DFT results

Q: What does HSE03 give for ordered Cd0.5Hg0.5S [P3m1]?
A: The theoretical band-gap energy is 0.9 eV.

Task: estimate the PBEsol result for a two-dimensional structure of InSbS3.
Answer: E_form -0.4 eV/atom

Q: What does SevenNet-l3i5+D3(BJ) (machine-learned potential) give for AgCuI2 [P3m1]?
A: The stiffness matrix element C44 is 4.69 GPa.

Task: estimate the GW (G0W0@PBE) result for HfSnO4 [Cmmm] (under 7.5 GPa pressure).
Answer: theoretical lowest direct band-gap energy E_dir 4.291 eV

Q: What does HSE06@PBE give for AlBN2 [Amm2] (under 2 GPa pressure)?
A: The theoretical band-gap energy is 3.9 eV.

Q: What does HSE06@PBE give for Cs2SnPbCl3Br3 [Pm] (under 3 GPa pressure)?
A: The theoretical band-gap energy is 1.5 eV.

Measurements on unstrained SiC (27-layer polytype, R3m) find a volume of 10.34 Å³/atom (diffraction).
Q: What does PET-MAD-S 1.6 (machine-learned potential) give for 27R-SiC ([11-20] axis strained uniaxially by +1.6%)?
A: The volume per atom is 10 Å³/atom.

Q: What does PBE+U give for LiCo2C2O7 [Cc]?
A: The maximum local spin moment is 2.930 μ_B.

Experiment gives Ir (Fm-3m) a volume of 14.15 Å³/atom (diffraction).
Q: What does LAK give for body-centered cubic Ir (remark: doubtful)?
A: The volume per atom is 16 Å³/atom.

Task: estimate the r2SCAN result for Ba3HfTi2O9 [Amm2] ([001] axis strained uniaxially by +2.4%).
Answer: longest Ti–neighbour distance in the first coordination sphere 1.971 Å and mean transverse strain ε_trans -0.381 %

Q: What does MS2 give for CuInF4 [Cmmm]?
A: The magnetic moment is 0.0 μB/atom.

Task: estimate the BLYP result for Ga [Cmce] (under biaxial strain of -4.5% in the (001) plane, other dimensions fixed).
Answer: near-Fermi-level density of states (DOS, window half-width ≈ 0.2 eV) 0.240 states/eV per atom, strain energy E_s 27.77 meV/atom and avg. in-plane stress (+ = tension) -4.709 GPa

Task: estimate the r2SCAN result for HfWO5 [I4mm] (remark: doubtful).
Answer: m_h* (harmonic average over directions) 1.614 mₑ

Task: estimate the GW (G0W0@PBE) result for GeZrO4 [P-4m2] (with the lattice vectors of HfZrO4).
Answer: theoretical band-gap energy 0.8 eV

Task: estimate the PBE result for CaMgNH [I-4m2].
Answer: volume per atom 14 Å³/atom

Q: What does PBEsol give for L12 Fe3Ni [Pm-3m] (on the lattice of Fe3Ga)?
A: The nearest-neighbor distance averaged over all atoms is 2.545 Å and the avg. NN distance at the Ni site (12 neighbors) is 2.545 Å.

Q: What does PBEsol give for HfZrVN3 [I4mm] (remark: doubtful)?
A: The maximum local spin moment is 0.857 μ_B.

Task: estimate the PBE result for ordered Hf0.5Ti2.5WC4 [C2/m].
Answer: lowest optical phonon frequency at Γ (imaginary shown as negative) 86.65 1/cm

Q: What does LDA give for CdVO3 [Cmcm] (relaxed from Cmcm)?
A: The maximum local spin moment is 0.978 μ_B.

Q: What does PBE+D3(BJ) give for Ga4PAs2Sb [I-42m]?
A: The volume per atom is 24 Å³/atom.

Task: estimate the PBE result for LiPdIn2 [Fm-3m].
Answer: near-Fermi-level density of states (DOS, window half-width ≈ 0.2 eV) 0.278 states/eV per atom, average Fermi velocity 10.41 10⁵ m/s, Hill shear modulus 26.30 GPa, E_Hill 69.85 GPa, stiffness matrix element C11 81.90 GPa and stiffness matrix element C12 60.68 GPa

Task: estimate the PBE result for Ni2InBi [Pmn2_1] (+3% (010) biaxial strain).
Answer: cell length a 4.200 Å, b 6.277 Å, lattice constant c 5.516 Å, ρ_calc 10.07 g cm⁻³, nearest-neighbor distance averaged over all atoms 2.676 Å and d_min(In–first shell) 2.633 Å

Q: What does PBEsol give for ZrTiO4 [Cmmm] (-0.5% biaxial strain in the (001) plane)?
A: The longest Ti–neighbour distance in the first coordination sphere is 1.993 Å and the lattice strain perpendicular to the (001) planes is 0.348 %.

Task: estimate the WC result for ordered Hf0.25Zr0.75O2 [Pmmm] (under 3 GPa pressure) (remark: doubtful).
Answer: m_h* (harmonic average over directions) 0.703 mₑ

Q: What does PBEsol give for ordered Ga0.5In0.5As0.5Sb0.5 [R3m]?
A: The E_form is -0.2 eV/atom.

Task: estimate the PBEsol result for ordered Cd0.5Zn0.5Se [P3m1].
Answer: stiffness matrix element C33 105.8 GPa and stiffness matrix element C44 16.82 GPa

When unstrained InFeO3 (P63/mmc) is measured, a = 3.327, c = 12.175 Å (296 K, diffraction).
Q: What does PBEsol give for InFeO3 [P6_3/mmc] (-3% (0001) biaxial strain)?
A: The cell length a is 3.207 Å, the lattice constant c is 12.13 Å, the ρ_calc is 6.722 g cm⁻³, the nearest-neighbor distance averaged over all atoms is 1.942 Å, the d_min(O–first shell) is 1.852 Å and the longest O–neighbour distance in the first coordination sphere is 1.926 Å.

Task: estimate the r²SCAN+rVV10 result for VSnSe2S2 [P3m1].
Answer: near-Fermi-level density of states (DOS, window half-width ≈ 0.2 eV) 0.358 states/eV per atom, spin polarization near the Fermi level 73.70 % and maximum local spin moment 1.387 μ_B

Q: What does r²SCAN+rVV10 give for Hf3NbO8 [P-4m2] (+1.6% biaxial strain in the (110) plane) (remark: doubtful: the average over energy may be far from the value at the Fermi level itself, and can even change the other way)?
A: The near-Fermi-level density of states (DOS, window half-width ≈ 0.4 eV) is 0.254 states/eV per atom.

Measurements on SnTe (NaCl type, Fm-3m) at ambient pressure find a band gap of 0.18 eV (at L).
Task: estimate the HSE06 result for rock salt SnTe [Fm-3m] (under 3 GPa pressure) (remark: doubtful: the step to a band edge, which was taken from another method's bands, may not hold here).
Answer: theoretical band-gap energy 0.0 eV

Q: What does PET-MAD-S 1.6 (machine-learned potential) give for CdHg2SeTe2 [P3m1]?
A: The E_form is -0.3 eV/atom.

Q: What does WC give for FePtPdNi [Pmmm] ([010] axis strained uniaxially by +2%)?
A: The magnetic moment is 1.1 μB/atom.